Simulation summary

| formula | space group | system | theory | remark | result | experiment |
|---|---|---|---|---|---|---|
| stannite Cu₂HgS₄Sn | - | uniaxial strain ε = -1.5% along [100] | r2SCAN meta-GGA | - | mean atomic volume 21 Å3/atom | - |
| CoNb₃Zr | R3m | - | r2SCAN meta-GGA | - | crystallographic density Dx 8.368 g/cm³; avg. NN distance rNN 2.673 Å; lattice parameter a 4.654 Å; cell parameter along the c axis 13.61 Å; mean bond length between the Co site and its 8 nearest neighbours 2.776 Å | - |
| beta-lithium orthotantalate | - | uniaxial strain ε = -1% along [100] | r2SCAN meta-GGA | - | theoretical energy gap 5.1 eV | unstrained Li3TaO4 (C2/c): smallest direct gap = 4.85 eV (diffuse reflectance) |
| CaAu3Ni2 | P6/mmm | - | DFT (PBEsol) | - | elastic tensor component C13 97.21 GPa; elastic tensor component C33 225.4 GPa; elastic tensor component C44 59.10 GPa; largest local magnetic moment (spin contribution) 0.143 Bohr magnetons; Poisson's ratio (Hill) 0.322; longitudinal sound velocity vl (polycrystalline) 4.133 km s⁻¹ | - |
| indium(I) bromide (InBr) | Fm3̄m | - | WC | - | mean atomic volume 34 Å3/atom | InBr (Cmcm): volume = 32.67 Å³/atom (diffraction) |
| Ti4Mn | I4/m | - | PET-OMat-S (machine-learned potential) | - | heat of formation -0.1 eV/atom | - |
| GeMnO₈Sb₂ | Cmmm | - | r2SCAN meta-GGA | not the ground state | electronic DOS in a window of about ±0.4 eV centered on the Fermi energy 0.120 states/eV per atom; spin polarization near the Fermi level 83.23 %; G_Hill 96.95 GPa; Young's modulus E in the Hill approximation 250.4 GPa; largest local magnetic moment (spin contribution) 4.203 Bohr magnetons; Poisson's ratio (Hill) 0.291 | - |
| Ge₄Se₂Sn₃Te₅ | R3m | - | PET-OMat-S (machine-learned potential) | without LO-TO splitting | highest phonon wavenumber at q = 0 (without LO–TO splitting) 177 cm⁻¹ | - |
| HgMg₂STe₄Zn₂ | P1 | - | SevenNet-0 (machine-learned potential) | - | heat of formation -0.6 eV/atom | - |
| IrKSe₂ | R3̄m | - | optB88-vdW | - | bulk modulus K 62 GPa | - |
| Co₈Cr | I4/mmm | uniaxial strain ε = +1.6% along [100] | PBEsol+DMFT | - | theoretical energy gap 0.0 eV | - |
| D019 trititanium aluminide | - | - | AM05 | - | theoretical energy gap 0.0 eV | band gap = 0 eV (metallic, no gap) |
| GaN₃ScY | Imm2 | - | DFT-LDA | doubtful: it includes the strain energy of another functional's geometry | heat of formation -1.5 eV/atom | - |
| AuKSe | Cmcm | - | DFT (PBEsol) | - | theoretical energy gap 1.7 eV | - |
| Cd₈S₆SeTe | Pm | - | SevenNet-0 (machine-learned potential) | - | heat of formation -0.6 eV/atom | - |
| Mg₇MnO₈ | P4/mmm | under uniaxial strain of +1% in the [110] direction, other dimensions fixed | r2SCAN meta-GGA | - | magnetic moment 0.3 Bohr magnetons per atom | - |
| FeRuGa | P1 | - | PBEsol+DMFT | - | largest lasting magnetic moment of any d shell in the paramagnetic regime 1.873 Bohr magnetons; highest instantaneous on-site magnetic moment of the d electrons 2.403 Bohr magnetons | - |
| MgSe₃Sr₂ | Immm | - | SCAN+rVV10 | - | mean atomic volume 27 Å3/atom | - |
| Ti2SSe3 | P21/m | - | rVV10 | - | crystallographic density Dx 4.559 g/cm³; avg. NN distance rNN 2.513 Å; lattice parameter a 6.047 Å; length of lattice vector b 3.495 Å; cell parameter along the c axis 12.57 Å; angle β between the conventional lattice vectors a and c 90.86 degrees | - |
| La₂PPt₈ | Amm2 | - | DFT (PBEsol) | - | mean atomic volume 18 Å3/atom | - |
| Al₂O₅Pb₂ | Immm | - | r2SCAN meta-GGA | - | mean atomic volume 21 Å3/atom | - |
| HfNiSi2 | Pmn21 | on the lattice of NiPtSi2 | HISS+SOC | - | theoretical energy gap 0.0 eV | - |
| CP₄Si₂ | Aea2 | - | r2SCAN meta-GGA | - | heat of formation 0.3 eV/atom | - |
| Sn2GeS6 | R-3 | - | PBE0 | - | theoretical energy gap 2.8 eV | - |